Calculated properties

We ran MACE-MPA-0 (machine-learned potential) on Cr4Ru (I4/m) and found that its softest optical mode frequency at q = 0 (negative if unstable) is 130.5 1/cm.
We ran rev-vdW-DF2 on V2CSb (P63/mmc) and found that its mean density of states in a window of roughly ±0.2 eV centred on EF is 1.042 states/eV per atom.
We ran r²SCAN0 on CsNa2Bi (Fm-3m) and found that its cell volume per atom is 33.7 Å^3/atom.
When C4H12Ag2N4O8Pt (P21/c) (at 2 GPa) is calculated with r²SCAN+D3(BJ), the cell volume per atom is 9.2 Å^3/atom. When C4H12Ag2N4O8Pt (P21/c) at ambient pressure is measured, the volume is 10.39 Å³/atom (120 K, diffraction).
We ran SCAN on AgIn (P6/mmm) and found that its cell volume per atom is 22.4 Å^3/atom.
When Ag2ClI (P3m1) is calculated with PET-OMAD-S (machine-learned potential), the softest optical mode frequency at q = 0 (negative if unstable) is 18.06 1/cm.
When CsHSb2MoO9 (P2_1/c) is calculated with PBEsol, the E_f is -1.57 eV per atom.
When Ni4Rh5Cu (P4/mmm) (on the lattice of Ni4Pt5Cu) is calculated with r2SCAN (remark: doubtful: a missing or small moment may come from starting with too little spin, or none), the mean density of states in a window of roughly ±0.2 eV centred on EF is 1.552 states/eV per atom.
We ran r2SCAN on KIrSe2 (R-3m) (on the lattice of KIrS2) and found that its Debye characteristic temperature from elastic data is 293.6 K.
When B2 MnNi (Pm-3m) is calculated with MEAM (force field), the cell volume per atom is 11.7 Å^3/atom. In the lab, MnNi (Pm-3m) shows a volume of 13.23 Å³/atom (diffraction).
We ran r2SCAN on Ni3Fe2Co2 (Imm2) (remark: doubtful: it includes the strain energy of another functional's geometry) and found that its E_f is -0.04 eV per atom.
When In5As2Sb3 (Imm2) is calculated with LDA, the E_f is -0.14 eV per atom.
When Cu2CdSiS3Se (Cm) is calculated with PBEsol, the cell volume per atom is 19.5 Å^3/atom.
We ran optB86b-vdW on TiNi2Ga (P4/mmm) (+1.6% biaxial strain in the (001) plane) and found that its mean density of states in a window of roughly ±0.2 eV centred on EF is 0.852 states/eV per atom and its Fermi velocity averaged over the Fermi surface is 2.344 10⁵ m/s.
When NbGeC2 (P3m1) (-1% biaxial strain in the (0001) plane) is calculated with PBEsol, the mean density of states in a window of roughly ±0.4 eV centred on EF is 0.339 states/eV per atom, the energy difference ΔE with respect to the unstrained lattice is 3.179 meV per atom and the avg. in-plane stress (+ = tension) is -3.801 GPa.
We ran PBEsol on Cu2MnGeS4 (I-42m) (+1% biaxial strain in the (001) plane) and found that its mean density of states in a window of roughly ±0.2 eV centred on EF is 0.111 states/eV per atom, its spin polarisation near the Fermi level is 10.55 %, its maximum spin magnetic moment on a single atom is 3.969 Bohr magnetons, its energy difference ΔE with respect to the unstrained lattice is 0.951 meV per atom and its avg. in-plane stress (+ = tension) is 0.903 GPa. Experimentally, unstrained Cu2MnGeS4 (Pmn21) has an ordered moment of 4.3 μB (for Mn, neutron diffraction).